DFT results

Task: estimate the a learned potential, harmonic, on a structure that the potential relaxed and DFT didn't result for YSbF6 in I41md.
Answer: MLIP-predicted lowest ω_opt(Γ) (< 0 if imaginary) -27 cm^-1, ω_max(Γ) (MLIP, no LO-TO splitting) 575 cm^-1, lowest phonon frequency at cell-doubling wavevectors from a machine-learning potential (negative if imaginary) -66 cm^-1, frequency of the most unstable phonon mode with a machine-learned interatomic potential (negative, or 0 if all modes are stable) -66 cm^-1 and upper limit of the phonon spectrum predicted by an ML potential 576 cm^-1

Q: What does DFT-r2SCAN give for Na2Al2Si3O10·2H2O in No. 43?
A: The hydrostatic piezoelectric charge coefficient is 0.2 pC/N, the minimum principal strain per unit electric field along the polar axis is -3.0 pC/N, the highest piezoelectric charge constant in shear is 9.3 pC/N and the k²_max (thickness-shear mode) is 6.0 %.

Task: estimate the DFT-r2SCAN result for LiMgPdSn in F-43m.
Answer: electron-phonon resistivity at 300 K 8 μΩ·cm

Q: What does r²SCAN, from the optical spectrum give for RuScB2 in No. 62 (wavelength: 633, thickness: 10)?
A: The intraband plasma energy ħω_p is 2.09 eV.

Task: estimate the DFT-r2SCAN result for Sr3W2O9 in C2/c.
Answer: static k value 47

Task: estimate the DFT-r2SCAN result for Tl2MgCa in No. 225.
Answer: total solar absorptance of a smooth, flat surface 17 %, plasmonic quality factor −ε_1/ε_2 at 555 nm 3.04, optical reflectance for 555 nm light 84 %, luminous transmittance in daylight (10 nm film) 50 %, polarization-dependent reflectance difference (555 nm) 0 points and second-highest principal plasma energy divided by the highest 1

Q: What does r²SCAN+rVV10 give for ZrSiO4 in No. 141?
A: The formation enthalpy is -3.5 eV per atom.
Experiment gives it a formation enthalpy of -1990 kJ/mol (tetragonal).

Task: estimate the DFT-r2SCAN result for Ni2CoUB2 in No. 65.
Answer: crystal density 10.98 g/cm³, E_coh per atom 5.65 eV per atom and DOS at E_F 0.712 per eV per atom

Q: What does DFT-HSE06 give for Rb2Zr2O5 in C2/m?
A: The calculated minimum direct band gap is 5.26 eV.

Task: estimate the r²SCAN+rVV10, averaged at 300 K result for Hg2Mn4Sr3P6 in No. 12.
Answer: average effective mass of holes 0.72 m_0

Task: estimate the PBEsol with the coupling to phonons result for ThSi in No. 62.
Answer: Sommerfeld coefficient 4.44 mJ/(mol K²)

Task: estimate the DFT-r2SCAN result for NaAlMoO4F2 in P21/c.
Answer: V/N 13 A^3/atom

Q: What does r²SCAN+rVV10 give for Li2HgOCl2 in Cmc21?
A: The crystal density is 4.46 g/cm³, the E_compound − E_competing phases is -10 meV/atom and the E_coh per atom is 3.15 eV per atom.

Task: estimate the DFT-r2SCAN result for NaHTe in No. 160.
Answer: net magnetic moment μ 0.0 Bohr magnetons per atom

Task: estimate the time-dependent LDA result for MoReB in Fmmm.
Answer: TDDFT principal electron energy-loss peak position 27.2 eV

Task: estimate the DFT-r2SCAN result for TaSr3NaO6 in No. 167.
Answer: ε_inf 3.63, lowest zone-center optical phonon frequency 94 cm^-1 and ω_max(Γ) with LO–TO splitting 724 cm^-1

Task: estimate the r²SCAN+rVV10 result for K2Cs6O in No. 139.
Answer: V/N 78 A^3/atom

Q: What does Boltzmann equation in PET-MAD (on a structure that the potential relaxed and DFT didn't) give for GeSiO4 in No. 82 (temperature: 300)?
A: The phonon MFP at 50% of cumulative κ_L at 300 K from the Boltzmann transport equation with an MLIP is 24.5 nm.

Q: What does r²SCAN+rVV10, for the best-conducting or the mean polarisation give for IrLi4H4 in No. 87?
A: The lowest plasmon energy (best-conducting or mean polarization) is 2.75 eV.

Task: estimate the DFT-r2SCAN result for Au4YSi2 in No. 65.
Answer: formation enthalpy -0.5 eV per atom

Q: What does DFT-HSE06 give for Bi3LaO4Cl4 in No. 38?
A: The formation enthalpy is -1.8 eV per atom.

Task: estimate the r²SCAN+rVV10 result for BeN3Cl in No. 11.
Answer: E_compound − E_competing phases 298 meV/atom

Task: estimate the DFT-r2SCAN result for CrSeBr in No. 59.
Answer: effective hole mass m_h* along the direction of largest mass 3.24 m_0, valence-band DOS effective mass 0.69 m_0, splitting between the top two valence bands at the VBM 0.25 eV and minimum splitting between the top two valence bands near the VBM 0.14 eV

Q: What does DFT-r2SCAN give for BaZnO2 in Cmcm?
A: The V/N is 18 A^3/atom.
When BaZnO2 (P3121) is measured, the volume is 17.00 Å³/atom (diffraction).